hcp Er: calculated and measured properties

Net moment. Calculations give 2.072 μB/atom with LDA+U, 2.559 μB/atom with BEEF-vdW, 2.245 μB/atom with DFT-PBEsol, 3.503 μB/atom with DFT-r2SCAN, 3.756 μB/atom with DFT-HSE06, 2.184 μB/atom with HISS, 2.243 μB/atom with WC, 2.261 μB/atom with DFT (LDA) and 2.162 μB/atom with PBEsol+SOC. Measurements give 9.1 μB (saturation moment per atom, low-temperature saturation magnetization), 8.8 μB (saturation moment per atom, hcp, in strong magnetic field) and 9 μB (saturation moment per atom, observed saturation moment).

Poisson's ratio. Calculations give 0.216 with revPBE+D3, 0.227 with DFT-PBEsol, 0.223 with OFR2, 0.221 with revTPSS, 0.211 with r²SCAN+rVV10, 0.23 with vdW-DF-cx, 0.24 with optB88-vdW, 0.223 with PBE+D3, 0.21 with DFT-r2SCAN, 0.21 with r²SCAN+D3, 0.239 with rVV10, 0.245 with DFT (LDA), 0.221 with RPBE and 0.226 with DFT-PBE. Experiment gives 0.238 (hcp).

C13. Calculations give 22.5 GPa with DFT-PBE, 17.6 GPa with r²SCAN+rVV10, 27 GPa with optB88-vdW, 25.5 GPa with DFT-PBEsol, 22.4 GPa with OFR2, 19.6 GPa with RPBE, 17.4 GPa with DFT-r2SCAN, 23.6 GPa with revTPSS, 25.2 GPa with vdW-DF2, 26 GPa with optB86b-vdW, 24.7 GPa with MS2, 24 GPa with BLYP, 20.3 GPa with revPBE and 31.2 GPa with DFT (LDA). Measurements give 22.6 GPa (single crystal), 22.7 GPa (hcp, single crystal, 298 K, adiabatic) and 22.22 GPa (hcp, 300 K).